DFT results

KHg2Cl5 [Immm] | DFT (r2SCAN) | calculated smallest valence-to-conduction band gap at the same k-point: 1.682 eV
cubic Hf3N4 [I-43d] | HISS | calculated smallest valence-to-conduction band gap at the same k-point: 2.444 eV | hole effective mass (harmonic mean over directions): 0.485 m_0 [lab value: band gap 2.05 eV (soft X-ray absorption and emission spectroscopy)]
Bi2Se3 [C2/m], at 1 GPa | HSE06+D3 | calculated smallest valence-to-conduction band gap at the same k-point: 0.862 eV [lab value: Bi2Se3 (tetradymite, R-3m) at ambient pressure: band gap 0.27 eV (298 K)]
La2Sc3LuO9 [P3m1], on the lattice of La2Y3LuO9 | hybrid DFT (HSE06) | calculated smallest valence-to-conduction band gap at the same k-point: 4.940 eV
C14H18Br2N2Pd [P-1] | GLLB-SC | calculated smallest valence-to-conduction band gap at the same k-point: 3.820 eV
Al2NbVO8 [Pmma], +1.2% biaxial strain in the (001) plane | DFT (PBEsol) | calculated smallest valence-to-conduction band gap at the same k-point: 2.997 eV
Mg2Cd2S3Te [R3m] | hybrid DFT (HSE06) | calculated smallest valence-to-conduction band gap at the same k-point: 1.396 eV
SrHfO3 [Cmcm], -1% uniaxial strain along [100] | GLLB-SC | calculated smallest valence-to-conduction band gap at the same k-point: 7.601 eV [lab value: SrHfO3 (Pnma): band gap 6.1 eV (film, spectroscopic ellipsometry)]
CsCuSe [P63/mmc] | hybrid DFT (HSE06) | calculated smallest valence-to-conduction band gap at the same k-point: 1.401 eV
Y2Se3 [R-3] | DFT (PBEsol) | calculated smallest valence-to-conduction band gap at the same k-point: 2.061 eV
C6H5NO3 [P21/m], at 2 GPa | HSE06+D3 | calculated smallest valence-to-conduction band gap at the same k-point: 3.920 eV | hole effective mass (harmonic mean over directions): 1.755 m_0
BaCa2NP [P4/mmm] | hybrid DFT (HSE06) | calculated smallest valence-to-conduction band gap at the same k-point: 0.496 eV
KIrS2 [P63/mmc] | DFT (r2SCAN) | calculated smallest valence-to-conduction band gap at the same k-point: 1.570 eV
CdHgS2 [Pna21], +1.5% biaxial strain in the (001) plane, other dimensions held | DFT (r2SCAN) | calculated smallest valence-to-conduction band gap at the same k-point: 0.679 eV
Se2S [P1] | TASK | calculated smallest valence-to-conduction band gap at the same k-point: 2.378 eV
Cs4Cu2PBi [Amm2] | WC | calculated smallest valence-to-conduction band gap at the same k-point: 0.837 eV
C2Cl4N3P [Cmcm], -0.5% biaxial strain in the (001) plane | HSE06+D3 | calculated smallest valence-to-conduction band gap at the same k-point: 4.950 eV | hole effective mass (harmonic mean over directions): 1.752 m_0
4H-GaSe, +2.4% uniaxial strain along [1-100], other dimensions held | DFT (LDA) | calculated smallest valence-to-conduction band gap at the same k-point: 0.583 eV [lab value: GaSe (P63mc): band gap 3.0 eV (film, 2 layers, 77 K, scanning tunnelling spectroscopy)]
C12H12S4 [C2/m], at 4.5 GPa | HSE06+D3 | calculated smallest valence-to-conduction band gap at the same k-point: 2.744 eV
Hg2Zn4SeTe5 [P3m1] | hybrid DFT (HSE06) | calculated smallest valence-to-conduction band gap at the same k-point: 0.586 eV | hole effective mass (harmonic mean over directions): 0.183 m_0
Li3NbS2Se2 [Cmm2], +1.6% biaxial strain in the (100) plane, other dimensions held | DFT (PBEsol) | calculated smallest valence-to-conduction band gap at the same k-point: 2.750 eV
Cd2Zr3O8 [C2/m], +1% biaxial strain in the (010) plane | DFT (PBEsol) | calculated smallest valence-to-conduction band gap at the same k-point: 3.247 eV
orthorhombic CsPbBr3 [Pnma] | DD-r2SCANH | calculated smallest valence-to-conduction band gap at the same k-point: 4.787 eV
Rb2PbCd2Se4 [C2/m] | DFT (PBEsol) | calculated smallest valence-to-conduction band gap at the same k-point: 1.761 eV
C16H12O2 [P21] | r2SCANh | calculated smallest valence-to-conduction band gap at the same k-point: 3.653 eV
LiCaLuF6 [P3] | hybrid DFT (HSE06) | calculated smallest valence-to-conduction band gap at the same k-point: 10.31 eV
Sn5STe4 [R-3m] | vdW-DF (remark: doubtful: the gap is so narrow that the bands may be crossed or inverted) | calculated smallest valence-to-conduction band gap at the same k-point: 0.108 eV
AgGaSe2 [P3m1], on the lattice of AgGaS2 | DFT (r2SCAN) | calculated smallest valence-to-conduction band gap at the same k-point: 0.967 eV [lab value: unstrained AgGaSe2 (I-42d): band gap 1.77 eV (optical transmission edge)]
Ba2LaSbO6 [R-3], -0.5% biaxial strain in the (0001) plane | HSE06@PBE | calculated smallest valence-to-conduction band gap at the same k-point: 5.986 eV
B5PAs3Sb [R3m] | DFT (PBEsol) | calculated smallest valence-to-conduction band gap at the same k-point: 1.471 eV
AlGeP [P3m1] | hybrid DFT (HSE06) | calculated smallest valence-to-conduction band gap at the same k-point: 1.836 eV | median optical transition energy E_med: 5.018 eV
wurtzite-derived β-CuGaO2 | hybrid DFT (HSE06) | calculated smallest valence-to-conduction band gap at the same k-point: 1.083 eV [lab value: band gap 1.47 eV (powder, diffuse reflectance absorption edge)]